formula	space group	system	observed	functional	remark	result
CaH2	P42/mnm, No. 136	-	-	HSE	-	theoretical direct band gap 4.011 eV
Cs2S	Fm-3m, No. 225	-	Cs2S (Pnma): volume 39.93 Å³/atom (diffraction)	PET-OMat-S (machine-learned potential)	-	cell volume per atom 46.5 A^3/atom
SiTe	Cmc21	-3% biaxial strain in the (010) plane, other dimensions held	unstrained SiTe (amorphous): optical gap 1.24 eV (mobility edge to mobility edge transition, pump-probe reflectivity)	HSE06+D3(BJ)	-	theoretical bandgap 0.97 eV
BaCdS2O8	R-3	-	-	LDA	doubtful	harmonic mean of the directional hole effective masses 3.478 m₀